PBE predicts that Ti6CN5 [C2/m] (+1.5% biaxial strain in the (001) plane) has a V/N of 9.9 Å3/atom. PBE gives GeSi2O6 [C222] (-0.5% biaxial strain in the (001) plane) a V/N of 14.8 Å3/atom. PET-MAD-S 1.6 (machine-learned potential) predicts that InGaZnO4 [R3m] has a V/N of 11.6 Å3/atom. LDA gives ReSeTe [P-3m1] (remark: doubtful: it relaxed to a cell whose proportions differ from the given one's by over 8%) a V/N of 21.2 Å3/atom. PET-OMat-S (machine-learned potential) gives TaNbN2 [P-6m2] (+2.4% biaxial strain in the (10-10) plane) a V/N of 11.2 Å3/atom. GFN1-xTB (tight binding) predicts that AlB5P6 [Cm] (-0.8% uniaxial strain along [100]) has a V/N of 13.4 Å3/atom. MACE-MPA-0 (machine-learned potential) predicts that Ru4PtCu4Al3 [Cm] (-1% biaxial strain in the (001) plane) has a V/N of 13.3 Å3/atom. rev-vdW-DF2 gives SiC [P-6m2] (+1% uniaxial strain along [1-100]) a V/N of 13.9 Å3/atom. Measurements on unstrained SiC (R3m) find a volume of 10.33 Å³/atom (diffraction). PET-OMat-S (machine-learned potential) predicts that Sn3SiGe4 [P-43m] has a V/N of 27.8 Å3/atom. PBE gives SrSnTi2O6 [I-42m] a V/N of 12.2 Å3/atom. LDA predicts that Sn5S4Se [Immm] (+1% biaxial strain in the (001) plane) has a V/N of 23.9 Å3/atom. PET-OMat-S (machine-learned potential) predicts that AuSn8Sb [C222] has a V/N of 28.2 Å3/atom. r²SCAN gives Pb3In5 [C222] a V/N of 28.4 Å3/atom. PBEsol predicts that zincblende niobium mononitride has a V/N of 13.1 Å3/atom. When NbN (Fm-3m) is measured, the volume is 10.52 Å³/atom (diffraction). LDA gives zincblende gallium(III) arsenide a V/N of 22.0 Å3/atom. As measured, GaAs (F-43m) has a volume of 22.59 Å³/atom (diffraction). PBE predicts that CoNi2Si6 [P-3m1] (-0.75% biaxial strain in the (0001) plane) has a V/N of 13.0 Å3/atom. SevenNet-l3i5 (machine-learned potential) predicts that CoCu [R-3m] has a V/N of 11.5 Å3/atom. PBE predicts that hexagonal-diamond Ge [P63/mmc] has a V/N of 24.0 Å3/atom. In experiments on Ge (Fd-3m), the volume is 22.63 Å³/atom (diffraction). LDA predicts that YIr2Si2 [I4/mmm] (at 6 GPa) has a V/N of 15.4 Å3/atom. When YIr2Si2 (P4/nmm) at ambient pressure is measured, the volume is 16.12 Å³/atom (293 K, diffraction). MACE-MPA-0 (machine-learned potential) predicts that Sc2InAlN4 [P2/m] has a V/N of 11.0 Å3/atom. PBEsol gives Zr4WC5 [R-3m] a V/N of 12.1 Å3/atom. PBE predicts that AgCuCl2 [P3m1] (at 4 GPa) has a V/N of 20.9 Å3/atom. r²SCAN predicts that Cd3Ga8 [Immm] has a V/N of 20.4 Å3/atom. GFN1-xTB (tight binding) gives In5PAs4 [R3m] a V/N of 27.8 Å3/atom.